Calculated properties

Q: What does GGA-PBEsol give for B2 PdAl [Pm-3m]?
A: The average volume per atom is 14 A^3/atom.

Q: What does HSE12s give for In2SeS [#129] (2 + 2 superlattice)?
A: The average volume per atom is 24 A^3/atom.

Task: estimate the GGA-PBEsol result for BaSrNi6 [#166] (2 + 2 superlattice).
Answer: average volume per atom 18 A^3/atom

Q: What does GGA-PBEsol give for Pd2NiPtSi2 [#11] (2 + 2 superlattice)?
A: The average volume per atom is 14 A^3/atom.

Q: What does revTPSS give for RhPtAg [#10] (1 + 1 superlattice)?
A: The average volume per atom is 15 A^3/atom.

Q: What does GGA-PBEsol give for titanium monotelluride [#187]?
A: The average volume per atom is 20 A^3/atom.
Measurements on TiTe (P63/mmc) find a volume of 20.34 Å³/atom (diffraction).

Q: What does SCAN give for davemaoite (calcium metasilicate) [#221]?
A: The average volume per atom is 9 A^3/atom.
In the lab, CaSiO3 (P-1) shows a volume of 13.26 Å³/atom (diffraction).

Q: What does HSE12 give for CaLaTeSe [P4/mmm] (3 + 3 superlattice)?
A: The average volume per atom is 30 A^3/atom.

Task: estimate the SevenNet-l3i5 (machine-learned potential) result for Sr2Al2Sn3 [#12].
Answer: average volume per atom 28 A^3/atom

Task: estimate the MACE-MPA-0 (machine-learned potential) result for Co2ZrSi2 [I4/mmm].
Answer: average volume per atom 14 A^3/atom

Task: estimate the PET-OMat-S (machine-learned potential) result for La2VWN4 [#47] (3 + 3 superlattice).
Answer: average volume per atom 14 A^3/atom

Task: estimate the MS2 result for AuAg [#166].
Answer: average volume per atom 17 A^3/atom

Q: What does r²SCAN give for VPd2 [#71]?
A: The average volume per atom is 14 A^3/atom.
When VPd2 (Immm) is measured, the volume is 14.18 Å³/atom (diffraction).

Task: estimate the WC result for NbPd2 [#71].
Answer: average volume per atom 15 A^3/atom

Q: What does r²SCAN give for Hf3Nb3Sn2 [R32] (1 + 1 superlattice)?
A: The average volume per atom is 20 A^3/atom.

Q: What does PET-OMat-S (machine-learned potential) give for NaLiPbGeBr6 [R3]?
A: The average volume per atom is 33 A^3/atom.

Task: estimate the SevenNet-l3i5 (machine-learned potential) result for CaMnAsH [P4/nmm].
Answer: average volume per atom 17 A^3/atom

Task: estimate the GGA-PBEsol result for CsAuTe [#63].
Answer: average volume per atom 41 A^3/atom
Experiment gives CsAuTe (Pmma) a volume of 39.55 Å³/atom (diffraction).

Task: estimate the r²SCAN+D3(BJ) result for HfTiBr3Cl3 [P31m] (3 + 3 superlattice).
Answer: average volume per atom 28 A^3/atom

Task: estimate the HSE result for MoWN4 [#187] (1 + 1 superlattice).
Answer: average volume per atom 9 A^3/atom

Q: What does HSE give for ruthenium dinitride [#58]?
A: The average volume per atom is 9 A^3/atom.

Task: estimate the HSE result for AgAuAl2S4 [P3m1] (2 + 2 superlattice).
Answer: average volume per atom 18 A^3/atom

Task: estimate the GGA-PBEsol result for Rb2InCuCl6 [#225].
Answer: average volume per atom 25 A^3/atom

Task: estimate the EAM (force field) result for Co2Ag [I4/mmm].
Answer: average volume per atom 13 A^3/atom